Computed values

Compound	Symmetry	Case	Functional	Calculated Eg (direct) [eV]	measured
Zn2MoO4(TeO3)	P21	-	BEEF-vdW	3.46	-
α-sodium tetrathiophosphate	-	-	r²SCAN-L	2.43	band gap = 4.05 eV (powder, UV-vis diffuse reflectance)
cubic aluminium arsenide	-	with r2SCAN cell and atomic positions	G₀W₀@r²SCAN, plus r²SCAN's shift by spin-orbit coupling	3.10	smallest direct gap = 3.02 eV (zincblende, 300 K, earlier measurement quoted from literature)
potassium lead chloride (KPb2Cl5)	P21/c	-	B3LYP	4.86	band gap = 4.79 eV (monoclinic)